| compound | space group | system | functional | remark | result | experimental value |
|---|---|---|---|---|---|---|
| LuO$_6$Sc$_2$Y | No. 164 | - | PBEsol | doubtful | hole effective mass (harmonic mean over directions) 0.933 mₑ | - |
| Co$_6$Ta$_5$W | No. 71 | on the lattice of Ta5WMo6 | r2SCAN | - | compression modulus 117 GPa | - |
| C$_{16}$Co$_3$CrNO$_{14}$ | No. 11 | at 6 GPa | r²SCAN+rVV10 | - | hole effective mass (harmonic mean over directions) 4.187 mₑ | - |
| KLiTe$_2$Zn | No. 119 | - | PBEsol | - | min. optical phonon freq. at Γ (imag. as negative) 69.60 1/cm; orientationally averaged electronic relative permittivity ε$_r$,∞ 6.399; long-wavelength refractive index n$_∞$ averaged over polarisation directions 2.530 | - |
| PbPt$_3$SbZn | No. 1 | - | PBEsol | - | heat of formation -0.3 eV atom⁻¹ | - |
| chalcopyrite AGSe | - | +0.75% shear strain between [110] and [001] | PBEsol | doubtful: the gap is so narrow that the bands may be inverted | CBM effective mass 0.04 mₑ | - |
| SSc$_2$Te$_2$ | No. 166 | -0.8% biaxial strain in the (0001) plane | HSE06 | doubtful | calculated electronic band gap 0.3 eV | - |
| TaO2 | Fmm2 | - | rVV10 | - | DOS near E$_F$ (about ±0.2 eV) 0.636 states/eV per atom; ⟨v$_F$⟩ 2.144 10⁵ m/s | - |
| MgMnO$_6$PbZn | No. 146 | - | r²SCAN+rVV10 | - | net magnetization 0.3 μB per atom | - |
| NaO$_2$Ta | No. 194 | - | PBEsol | - | elastic stiffness coefficient c$_{13}$ 59.77 GPa; elastic stiffness coefficient c$_{33}$ 262.5 GPa; elastic stiffness coefficient c$_{44}$ 81.27 GPa; ν$_{VRH}$ 0.222; polycrystalline P-wave velocity 5.934 km s⁻¹; transverse elastic wave velocity in the polycrystal 3.549 km s⁻¹ | - |
| GaHfNiPd | No. 216 | - | optB88-vdW | - | DOS near E$_F$ (about ±0.2 eV) 0.651 states/eV per atom; ⟨v$_F$⟩ 4.024 10⁵ m/s | - |
| C$_2$P$_2$VZr$_3$ | No. 164 | - | PET-MAD-S 1.6 (machine-learned potential) | without LO-TO splitting | highest Γ-point phonon frequency 538 1/cm | - |
| VCuIn2 | P4/mmm | - | N12 | - | cell volume per atom 17 A^3/atom | - |
| wakefieldite (yttrium orthovanadate) | - | - | r2SCAN | doubtful | hole effective mass (harmonic mean over directions) 4.208 mₑ | - |
| β-chromium(III) phosphate | - | spins ferromagnetic | HSE06 | - | largest on-site spin moment 2.422 μB | CrPO4 (Cmcm): ordered moment 2.55 μB (for Cr, give or take 0.1, at 5 K, by neutron diffraction, on a powder) |
| BaCuScSe$_3$ | No. 63 | +1.5% uniaxial strain along [100] | SevenNet-l3i5 (machine-learned potential) | - | cell volume per atom 25 A^3/atom | - |